{"compound": "monoclinic Ge2PtSe2Te2", "space_group": "#12", "system": "isolated sheet, 2 layers", "method": "HSE06+D3", "cleavage energy [J/m²]": 0.26}
{"compound": "orthorhombic Pb3O4", "space_group": "#55", "system": "indium at the lead position (site 1 of 2), 1 in 12", "method": "DFT-r2SCAN", "lattice constant c [Å]": 3.443, "mean distance from the doped site to its 6 nearest neighbours [Å]": 2.209, "change in volume per atom [%]": -2.528}
{"compound": "orthorhombic Ti6Ru5Ir", "space_group": "#71", "system": "manganese at the titanium position (next to 2 Ir and 6 Ru), 1 in 12", "method": "DFT-PBEsol", "remark": "doubtful: it relaxed to a cell whose proportions differ from the given one's by over 8%", "density of states within about 0.4 eV of the Fermi level [states/eV per atom]": 0.366, "spin polarisation near the Fermi level [%]": 18.35, "net spin moment of the cell [μB]": 4.472, "largest spin moment on one atom [μB]": 3.617}
{"compound": "hexagonal Ta5CN4", "space_group": "#187", "system": "boron at the nitrogen position (site 2 of 2), 1 in 16", "method": "DFT-HSE06", "substitution energy [eV]": 3.55}
{"compound": "FeGa3", "space_group": "P42/mnm", "method": "TM", "computed widest gap near the Fermi level [eV]": 0.439, "computed gap between filled and empty levels [eV]": 0.439}
{"compound": "monoclinic AgInSn3", "space_group": "#12", "method": "SevenNet-0 (machine-learned potential)", "formation energy [eV per atom]": -0.01}
{"compound": "tetragonal SrIrNiSb2", "space_group": "#129", "method": "DFT-r2SCAN", "density of states within about 0.2 eV of the Fermi level [states/eV per atom]": 0.476}
{"compound": "delafossite LaCuO2", "space_group": "#166", "system": "cadmium at the copper position, 25% Cd", "method": "DFT-r2SCAN", "computed widest gap near the Fermi level [eV]": 1.510, "computed gap between filled and empty levels [eV]": 0.000}
{"compound": "CeNbO4", "space_group": "C2/c", "method": "SCAN+rVV10", "density of states within about 0.4 eV of the Fermi level [states/eV per atom]": 0.745, "spin polarisation near the Fermi level [%]": 90.89, "largest spin moment on one atom [μB]": 0.769}
{"compound": "monoclinic Y4CoPd", "space_group": "#15", "system": "(1 1 0) face, 12.7 Å film", "method": "mBEEF", "density of states within about 0.2 eV of the Fermi level [states/eV per atom]": 1.149}
{"compound": "RhCo3Pt", "system": "(11-20)-cut slab, about 8 Å thick, with Cu for the outermost Rh", "method": "DFT-PBEsol", "work function [eV]": 4.80}
{"compound": "tetragonal MgPt2", "space_group": "#141", "system": "aluminum at the magnesium position, 1 in 8", "method": "DFT-HSE06", "substitution energy [eV]": -0.66}
{"compound": "Y4GeBiSe2", "space_group": "P2/m", "system": "neutral Se interstitial, 32-atom cell", "method": "DFT-r2SCAN", "density of states within about 0.4 eV of the Fermi level [states/eV per atom]": 0.264}
{"compound": "cubic HfZrV4", "space_group": "#216", "system": "neutral vacancy on the hafnium sublattice, 24-atom cell, from the pure elements", "method": "DFT-r2SCAN", "formation energy [eV]": 2.85}
{"compound": "monoclinic SrLa2InN", "space_group": "#10", "system": "germanium at the indium position, 1 in 6", "method": "DFT-HSE06", "substitution energy [eV]": -0.30}
{"compound": "Ni5As2", "space_group": "Ibam", "system": "(110) surface, 10.3 Å film", "method": "DFT-r2SCAN", "density of states within about 0.2 eV of the Fermi level [states/eV per atom]": 0.672}
{"compound": "tetragonal SrMgRh2Ge2", "space_group": "#99", "method": "WC", "density of states within about 0.4 eV of the Fermi level [states/eV per atom]": 0.413}
{"compound": "tetragonal Sr2CaLaIr", "space_group": "#123", "method": "DFT-PBEsol", "density of states within about 0.4 eV of the Fermi level [states/eV per atom]": 0.771}
{"compound": "monoclinic Sn3Ge4S3Se4", "space_group": "#8", "system": "aluminum at the germanium position (site 2 of 4), 1 in 12", "method": "DFT (LDA)", "remark": "doubtful: it includes the strain energy of another functional's geometry", "substitution energy [eV]": -0.44}
{"compound": "Y2ZnMnO6", "space_group": "C2/m", "system": "Sb substituting for Mn, 1 in 4", "method": "DFT-r2SCAN", "computed gap between filled and empty levels [eV]": 0.764}
{"compound": "rhombohedral Al4PAsSb2", "space_group": "#160", "system": "neutral vacancy on the antimony sublattice (site 1 of 2), 32-atom cell", "method": "TPSS", "remark": "doubtful: the moment doesn't fit the electron count, so bands are partly filled on this k-mesh", "net spin moment of the cell [μB]": 0.556, "largest spin moment on one atom [μB]": 0.037}
{"compound": "fergusonite LuNbO4", "space_group": "C2/c", "system": "(010) surface, 16.2 Å film", "method": "DFT-HSE06", "computed band gap [eV]": 4.98}
{"compound": "monoclinic Mg11YCu", "space_group": "#12", "system": "neutral yttrium-on-copper antisite, 52-atom cell", "method": "DFT-PBEsol", "density of states within about 0.4 eV of the Fermi level [states/eV per atom]": 0.492}
{"compound": "orthorhombic Ba3Al4", "space_group": "#71", "method": "DFT-HSE06", "density of states within about 0.2 eV of the Fermi level [states/eV per atom]": 0.772}
{"compound": "ZnTiNb2O8", "space_group": "P2", "system": "In substituting for Zn, 1 in 4", "method": "vdW-DF-C09", "remark": "doubtful: it includes the strain energy of another functional's geometry", "substitution energy [eV]": 0.89}
{"compound": "rhombohedral RuCo2Cu", "space_group": "#160", "method": "SevenNet-l3i5 (machine-learned potential)", "elastic constant C44 [GPa]": 40.18, "Poisson's ratio (Hill average)": 0.365}
{"compound": "chalcopyrite MgSiP2", "space_group": "I-42d", "system": "Zr substituting for Mg, 1 in 10", "method": "DFT-r2SCAN", "computed widest gap near the Fermi level [eV]": 1.204, "computed gap between filled and empty levels [eV]": 0.000, "observed": "undoped MgSiP2 (chalcopyrite, I-42d): band gap = 2.03 eV (298 K, pseudodirect, E perpendicular to c, photoconductivity)"}
{"compound": "tetragonal Au4Zn3In", "space_group": "#123", "system": "neutral vacancy on the zinc sublattice (site 1 of 3), 32-atom cell", "method": "DFT-PBEsol", "remark": "doubtful", "density of states within about 0.4 eV of the Fermi level [states/eV per atom]": 0.278}
{"compound": "orthorhombic Ga5PAs4", "space_group": "#44", "system": "(1 0 0) face, 7.9 Å film", "method": "HSE06@PBE", "computed band gap [eV]": 1.70, "observed": "bulk Ga5PAs4 (alloy, F-43m): band gap = 1.62 eV (300 K)"}
{"compound": "trigonal HfZrSn2Se8", "space_group": "#164", "system": "phosphorus at the selenium position (site 2 of 4), 1 in 24", "method": "vdW-DF2", "remark": "doubtful", "net spin moment of the cell [μB]": 0.957}
{"compound": "trigonal IrSF", "space_group": "#156", "system": "isolated sheet, 1 layer", "method": "r2SCAN+D3(BJ)", "remark": "doubtful", "electron affinity [eV]": 3.78}
{"compound": "ZrS2", "space_group": "R-3m", "system": "sheet, 2 layers", "method": "r2SCAN+D3(BJ)", "electron effective mass [electron masses]": 0.51}